First-principles data

Calculations on the InCuAuY(110) surface [F-43m] (7.1 Å slab) with PBEsol yield an E_surf of 1.22 J/m².

Calculations on the (11-20) surface of δ-Al3Ni2 [P-3m1] (4.0 Å film) with LDA (remark: doubtful: it includes the strain energy of another functional's geometry) yield an E_surf of 1.95 J/m².

Calculations on the PtMn3(311) surface [Pm-3m] (5.4 Å slab) with HSEsol yield a calculated bandgap of 0.00 eV. As measured, bulk PtMn3 (cubic L1_2, Pm-3m) has a band gap of 0 eV (metallic, no gap).

With r2SCAN+rVV10, we obtain for the Mn5VNb4(101) surface [P4/mmm] (8.8 Å slab) (remark: doubtful: it includes the strain energy of another functional's geometry) an E_surf of 3.71 J/m².

Calculations on a (001) film of Ba3Pd3Cu (about 15 Å thick (on the ordered crystal's own axes), with Pt for the outermost Pd) with r2SCAN yield a workfunction of 2.23 eV.

Calculations on V_Mg[0] (site 2 of 5) in ZrMg14Ca [P4/mmm] (simulation box of 32 atoms) with HSE06 yield a density of states N(E) averaged over approximately E_F ± 0.4 eV of 0.499 states/eV per atom.

Calculations on ZrHf2SiC4 [P3m1] with PET-OMat-S (machine-learned potential) yield an isotropic shear modulus μ (Hill approximation) of 46.12 GPa, an aggregate Young's modulus Y (VRH) of 125.6 GPa, an elastic stiffness coefficient c11 of 218.2 GPa, an elastic stiffness coefficient c12 of 135.4 GPa, an elastic stiffness coefficient c13 of 114.5 GPa and an elastic stiffness coefficient c33 of 203.1 GPa.

With r2SCAN, we obtain for a film with its surfaces parallel to the (110) planes of InCuAgHf (t ≈ 14 Å, outermost Ag atoms replaced with Li) a calculated bandgap of 0.00 eV.